When HP1-SiS2 (space group P21/c) (at 2 GPa) is calculated with HSE06+BSE, the RI at 589 nm (incl. excitons) is 2.377.

We ran r2SCAN on rhombohedral AlV3Ta2 (space group R-3m) and found that its average volume per atom is 15.1 Å^3/atom.

When monoclinic Mn4S3Te (space group Cm) is calculated with PBEsol (remark: not the ground state), the E_f is -0.20 eV atom⁻¹.

We ran HSE06 on monoclinic CdSiGeO5 (space group C2/c) and found that its average volume per atom is 10.6 Å^3/atom.

We ran HSE06 on MgLaAg2Ga2 (space group P-3m1) and found that its average volume per atom is 21.4 Å^3/atom.

When orthorhombic Ga4Ag2YCa (space group Amm2) is calculated with AM05, the DOS within ~0.2 eV of EF is 0.324 states/eV per atom.

When ilmenite-type ZnTiO3 (space group R-3) (+2.25% uniaxial strain along [0001]) is calculated with r²SCAN+D3(BJ)-ATM, the average volume per atom is 10.4 Å^3/atom.

When NaBa4CuC2O10 (space group I-42m) (at 12 GPa) is calculated with r2SCAN, the unit-cell edge length a is 5.612 Å, the c is 14.79 Å, the crystallographic density Dx is 5.848 g/cm³ and the average distance from each atom to its closest neighbor is 1.774 Å.

When rhombohedral Al2In3P2As3 (space group R3m) (-1% biaxial strain in the (0001) plane) is calculated with r2SCAN, the lowest optical phonon frequency at Γ (imaginary shown as negative) is 36.58 cm-1.

We ran r2SCAN on tetragonal CdSe (space group P4_2/mnm) (on the lattice of CdS) and found that its calculated E_gap is 1.50 eV. In experiments on unstrained CdSe (α, P63mc), the band gap is 1.74 eV (298 K).

When trigonal Cu2SrSe2 (space group P-3m1) is calculated with LDA, the E_f is -0.87 eV atom⁻¹.

We ran r2SCAN on dolomite MgCaC2O6 (space group R-3) (+0.5% uniaxial strain along [0001]) (remark: without LO-TO splitting) and found that its highest-frequency Γ mode without LO–TO splitting is 1454 cm-1. Experimentally, unstrained MgCaC2O6 (R-3) has a highest zone-centre phonon of 1441 cm⁻¹ (295 K, Raman).

When rhombohedral PtCa2Se (space group R-3m) is calculated with PBEsol, the average volume per atom is 24.5 Å^3/atom.

We ran LDA on cubic MgBa2TeO6 (space group Fm-3m) and found that its lowest optical phonon frequency at Γ (imaginary shown as negative) is 131.5 cm-1.

We ran PBEsol+D3 on tetragonal CdRb2O2 (space group I4/mmm) and found that its calculated E_gap is 1.64 eV.

When wurtzite ZnS (space group P6_3mc) (+2.4% uniaxial strain along [11-20]) is calculated with r2SCAN, the unit-cell edge length a is 3.799 Å, the c is 6.217 Å, the crystallographic density Dx is 4.096 g/cm³, the average distance from each atom to its closest neighbor is 2.336 Å, the shortest S–neighbor distance in the first coordination shell is 2.336 Å and the maximum distance from S to its first-shell neighbors is 2.346 Å. As measured, unstrained ZnS (hexagonal, P63mc) has a = 3.82, c = 6.26 Å. As measured, unstrained ZnS (wurtzite 2H, P63mc) has a density of 4.09 g/cm³ (X-ray density).